Computed values

Crystal  Symmetry  Theory  Result  expt.
In3CuSb2Te2  P-4m2  HSE06  calculated least direct gap 0.49 eV  -
InOOH-type scandium oxide hydroxide  -  HSE06  calculated least direct gap 6.43 eV  -
SiSe (silicon monoselenide)  Cmc21  HSE06  calculated least direct gap 0.99 eV  -
AlNbO4 (aluminium niobate)  C2/m  HSE06  calculated least direct gap 3.23 eV  -
α-Cu4BaS3  -  HSE06  calculated least direct gap 1.68 eV; calculated band gap with spin-orbit coupling 1.68 eV  -
Al2InN3  Cmc21  HSE06  calculated least direct gap 3.07 eV  -
MgCaSrSi2O7  P21  HSE06  calculated least direct gap 6.67 eV; calculated band gap with spin-orbit coupling 6.31 eV  -
Na2BSO4F3  P-1  HSE06  calculated least direct gap 8.08 eV  -
NaYPd6O8  Pm-3  HSE06  calculated least direct gap 0.46 eV  -
MgCr2O4  Fd-3m  HSE06  calculated least direct gap 4.76 eV; density 4.43 g/cm³; energy above competing phases -71 meV/atom  density 4.414 g/cm³ (spinel, calculated from cell); MgCr2O4 (Fd-3m): band gap 2.98 eV (nanostructure)
Hf(CN2)2 (hafnium carbodiimide)  Pbcn  HSE06  calculated least direct gap 4.14 eV  -
Zn2HgS3  Fdd2  HSE06  calculated least direct gap 2.15 eV  -
SrFeTiP3O12  R3c  r2SCAN+U  calculated least direct gap 2.89 eV  -
Cs2O (cesium monoxide)  Fm-3m  HSE06  calculated least direct gap 2.96 eV  Cs2O (R-3m): smallest direct gap 2.2 eV (powder, 4.2 K, optical absorption)
Bi2TeS2  R-3m  HSE06  calculated least direct gap 1.81 eV; calculated band gap with spin-orbit coupling 0.50 eV  -
C14H7O3N2Cl2F  P-1  HSE06  calculated least direct gap 3.26 eV  -